Simulation summary

- molybdenum(IV) telluride, molybdenum-site bismuth (Bi_{Mo}) in a sheet, x_Bi = 8.33%: LDA density of states within about 0.4 eV of the Fermi level 0.382 states/eV per atom
- CdS in Imm2, Mn substituting for Cd, under -1% of biaxial strain in the (110) plane, 1 in 16: SevenNet-l3i5 (machine-learned potential) substitution energy 0.0 eV
- tetragonal zirconium trialuminide (100), 6.0-Å-thick slab: MS2 (remark: doubtful: it includes the strain energy of another functional's geometry) surface energy 1.9 J/m²
- orthorhombic zirconium(IV) oxide in No. 62, neutral zirconium vacancy (V_{Zr}), 24-atom simulation cell: PBEsol mean outward shift of the defect site's first shell of neighbours 0.348 Å, largest shift of a host atom 1.033 Å
- SiGe in P3m1, (11-20) surface, 8.0 Å film, hydrogen-capped: PBE ionization potential 4.6 eV
- Na5InSe2S2 in P21: PBEsol mean distance from S to its 6 nearest neighbours 2.782 Å, mean distance from Se to its 6 nearest neighbours 2.882 Å
- rhombohedral diantimony tritelluride in No. 166, isolated sheet, thickness of 2 layers: HSE06 electron affinity 4.2 eV
- WMo3S8 in Pm, sheet, 1 layer: PBE ionization potential 5.8 eV
- orthorhombic Ge2 Si2 V1 W1 in No. 38: r2SCAN density of states within about 0.4 eV of the Fermi level 0.325 states/eV per atom
- defect chalcopyrite CdGa2S4 in I-4, Zn substituting for Ga (site 2 of 2), 1 in 10: PBE (remark: doubtful) net spin moment of the cell 0.107 μB, largest spin moment on one atom 0.009 μB
- trigonal H1 Si1 in No. 164, isolated sheet, layer count 1: r²SCAN+D3(BJ) ionization potential 5.3 eV
- TiMoN2 in P-6m2, (11-20) surface, 4.3 Å film: LDA density of states within about 0.2 eV of the Fermi level 0.868 states/eV per atom
- vacancy-ordered double perovskite cesium hexachlorotungstate(IV) in No. 225, (111) facet, 18.3-Å-thick slab: PBEsol work function 3.9 eV
- Pt2Ni3, (100) film, about 8 Å thick ({211} on the underlying cubic axes), with Mn for the outermost Pt: optB88-vdW net moment 1.2 μB per atom
- orthorhombic Co-Fe-Ni compound Co3Fe2Ni (110) in No. 25, 8.1-Å-thick slab: PBEsol density of states within about 0.2 eV of the Fermi level 1.105 states/eV per atom, spin polarisation near the Fermi level -70.36 %, largest spin moment on one atom 2.739 μB
- trigonal indium gallium antimonide (In2GaSb3) in No. 156: r2SCAN density of states within about 0.4 eV of the Fermi level 0.033 states/eV per atom
- SnGeO4 in Cmmm: PBEsol calculated widest gap near the Fermi level 0.927 eV, calculated gap between filled and empty levels 0.927 eV
- sinoite (disilicon dinitride oxide), silicon-site boron (B_{Si}), on 1 of 12 sublattice sites: PBE+D3(BJ) net spin moment of the cell 0.997 μB, largest spin moment on one atom 0.329 μB
- tetragonal calcium beryllium germanide (CaBe2Ge2) in No. 129, (100) facet, 8.1-Å-thick slab: PBE mean distance to the nearest neighbour 2.463 Å, distance between the film's outermost nuclei 6.341 Å, shortest distance between two atoms 2.282 Å
- tetragonal Ni-Ag compound NiAg3 (110) in No. 123, 8.0-Å-thick slab: PBE (remark: doubtful: it includes the strain energy of another functional's geometry) surface energy 1.0 J/m²
- aluminium, (111)-oriented film, around 9 Å in thickness: PBEsol+SOC density of states within about 0.2 eV of the Fermi level 0.458 states/eV per atom
- orthorhombic Ti-Ta-Al compound TiTaAl6 in No. 65, neutral tantalum vacancy (V_{Ta}), 32-atom cell, chemical potentials of the pure elements: PBE (remark: doubtful: it includes the strain energy of another functional's geometry) defect formation energy 2.0 eV
- orthorhombic C1 N2 Ta3 (010) in No. 44, 13.5-Å-thick slab: PBEsol surface energy 3.8 J/m²
- cubic elemental manganese (001) in No. 213, 4.4-Å-thick slab: LDA (remark: doubtful) surface energy 3.9 J/m²
- Zr2Au in I4/mmm, Ni substituting for Au, 1 in 9: PBE density of states within about 0.4 eV of the Fermi level 0.688 states/eV per atom
- rhombohedral ordered In1.5Al0.5S3 in No. 146: r2SCAN density 4.475 g/cm³, mean distance to the nearest neighbour 2.474 Å, lattice constant a 6.461 Å, lattice constant c 17.36 Å, mean distance from In to its 6 nearest neighbours 2.635 Å
- C54 TiGe2 in Fddd, (001) surface, 6.5 Å film: optB88-vdW (remark: doubtful: it includes the strain energy of another functional's geometry) surface energy 1.6 J/m²
- trigonal platinum disulphide in No. 164, isolated sheet, thickness of 2 layers: LDA electron affinity 5.0 eV
- SnGeSeTe in R3m, (010) surface, 6.3 Å film: PW91 electron affinity 4.3 eV
- tetragonal lithium nitride hydride in No. 88: PBEsol lattice constant a 4.811 Å, lattice constant c 9.819 Å, density 1.250 g/cm³, mean distance to the nearest neighbour 1.925 Å, mean distance from N to its 8 nearest neighbours 2.034 Å [measured: a = 4.877, c = 9.877 Å (293 K, diffraction)]
- monoclinic ordered Zr0.5Ti0.5GeSi in No. 5: PBEsol density of states within about 0.4 eV of the Fermi level 0.346 states/eV per atom
- WMoSe3Te in C2/m, sheet, 2 layers: r2SCAN electron affinity 3.6 eV